| Crystal | Method | Volume [Å³/atom] | lab value |
|---|---|---|---|
| ZB AsIn | PET-OMAD-S (machine-learned potential) | 28.3 | volume 27.79 Å³/atom (diffraction) |